Calculated properties

ordered Ba0.5Ca0.5TiO3(010) slab (No. 38) by r2SCAN+rVV10 (remark: may be polar) -> surface energy σ 3.78 J m-2
GdSiI (No. 164) by r2SCAN+rVV10 -> crystal density 6.22 g/cc, decomposition energy (negative if stable) -32 meV/atom, E_coh 4.68 eV atom⁻¹, Fermi-level density of states 0.26 per eV per atom
CaHgPb (No. 194) by PBEsol -> crystal density 9.24 g/cc, decomposition energy (negative if stable) 90 meV/atom, Fermi-level density of states 0.60 per eV per atom
half-Heusler MgCuBi(100) slab by r²SCAN -> surface energy σ 0.75 J m-2
Y7Zr8OsN16 (No. 2) by r²SCAN -> cell volume per atom 12.9 Å3/atom
Cu2MgSiTe3S(11-2) slab (No. 8) by r²SCAN -> surface energy σ 0.41 J m-2
MgNi2O3(O2) (No. 63) by r²SCAN -> cell volume per atom 12.8 Å3/atom
TaNb5C4 (C2/m) by r2SCAN+rVV10 -> ΔHf -0.63 eV atom⁻¹
KSr2BiF8 (No. 139) by r²SCAN -> bulk modulus B 69 GPa
zinc orthosilicate (No. 148) by r2SCANh -> cell volume per atom 12.3 Å3/atom; vs measured: volume = 12.52 Å³/atom (diffraction)
CsCl-type TiZn by r²SCAN -> shear modulus of elasticity 60 GPa, Young's modulus (Y) 155 GPa
Ti9C2N4 (No. 165), dilute Ni solute by r²SCAN -> solution enthalpy ΔH_sol of nickel 0.80 eV, nickel solution energy E_sol at saturation 1.39 eV, Ni impurity relaxation volume Ω_rel 9.3 Å^3